Computed values

crystal; space group; system; experiment; method; result
tetragonal NaCu4Cd7 (211) surface; No. 127; -; -; DFT-PBEsol; surface energy σ 0.77 J/m2
cubic Y4AlSe3; No. 221; neutral vacancy on the selenium sublattice (V_Se), in the selenium-rich limit; -; DFT-r2SCAN; energy of formation 4.74 eV
L12 Cu3Al; Pm-3m; (110) surface; -; DFT-r2SCAN; WF 4.57 eV
rhombohedral LaOCl; No. 166; -; LaOCl (P4/nmm): volume 19.46 Å³/atom (diffraction); DFT-r2SCAN; average volume per atom 23.5 Å^3/atom